First-principles data

Q: What does DFT-r2SCAN give for Au3PdSr4 [Pmm2, No. 25] (+1.5% [001] uniaxial strain)?
A: The strain energy Es is 0.925 meV/atom and the axial stress under uniaxial loading (tensile positive) is 0.714 GPa.

Task: estimate the SevenNet-0 (machine-learned potential) result for ZnRhLa [P-62m, No. 189].
Answer: lowest q = 0 optical phonon frequency ν_opt (minus sign if imaginary) 58.65 1/cm

Q: What does DFT-HSE06 give for Nb2CuSb3 [P-4m2, No. 115]?
A: The elastic stiffness c33 is 253.5 GPa, the elastic stiffness c44 is 89.24 GPa, the Poisson's ratio from the Hill-averaged bulk and shear moduli is 0.244, the polycrystalline longitudinal sound velocity is 5.295 km/s, the transverse elastic wave velocity in the polycrystal is 3.080 km/s and the θD from elastic constants is 377.7 K.

Task: estimate the rVV10 result for C4Br4S3 [P-1] (+1.5% biaxial strain in the (010) plane) (remark: doubtful).
Answer: electron band mass 1.58 m_e

Task: estimate the PET-OMAD-S+D3(BJ) (machine-learned potential) result for AsCl5 [C2/m, No. 12] (external pressure of 0.5 GPa).
Answer: atomic volume 24 A^3/atom

Measurements on BeTe (zinc blende, F-43m) at ambient pressure find a band gap of 2.8 eV (300 K, indirect, optical reflection).
Task: estimate the HSE03 result for NiAs-type BeTe [P63/mmc] (at 10 GPa).
Answer: calculated energy band gap 0.0 eV

Q: What does PBE0 give for CsBrCl2 [P63/mmc, No. 194] (biaxially strained by +3% in the (0001) plane, cell otherwise fixed)?
A: The calculated energy band gap is 4.7 eV.

Task: estimate the DFT-r2SCAN result for Mg3Sc2Co2 [C2/m] (-1.6% uniaxial strain along [001]).
Answer: lattice parameter a 9.663 Å, b-axis length 4.050 Å, c 6.599 Å, crystal density 3.645 g/cc, mean nearest-neighbour (NN) spacing 2.513 Å and distance from magnesium to the closest atom in its first coordination shell 2.622 Å

Task: estimate the PET-OMAD-S (machine-learned potential) result for PbMgKCs [Amm2, No. 38].
Answer: GH 5.72 GPa, Young's modulus E in the Hill approximation 14.44 GPa, ΔE relative to P21/m 7.74 meV/atom, Poisson's ratio from the Hill-averaged bulk and shear moduli 0.263, polycrystalline longitudinal sound velocity 2.144 km/s and transverse elastic wave velocity in the polycrystal 1.217 km/s

Task: estimate the DFT-PBEsol result for FeCo2Pt5 [Cmmm].
Answer: atomic volume 14 A^3/atom

Q: What does GFN1-xTB (tight binding) give for GaAg8 [I4/mmm, No. 139]?
A: The atomic volume is 19 A^3/atom.

Q: What does MACE-MPA-0 (machine-learned potential) give for NaAs3O4I2 [Amm2]?
A: The atomic volume is 19 A^3/atom.

Q: What does DFT-PBEsol give for Ru12Mo [Im-3, No. 204]?
A: The atomic volume is 14 A^3/atom.

Q: What does PET-OMat-S (machine-learned potential) give for AgScBaSe3 [P21/m, No. 11]?
A: The atomic volume is 27 A^3/atom.

As measured, AuCl3 (P21/c) has a volume of 26.81 Å³/atom (diffraction).
Task: estimate the PET-MAD-S 1.6+D3(BJ) (machine-learned potential) result for AuCl3 [P21/c, No. 14].
Answer: atomic volume 26 A^3/atom

Q: What does DFT-PBEsol give for VCu3Se4 [Pmn21, No. 31]?
A: The atomic volume is 20 A^3/atom.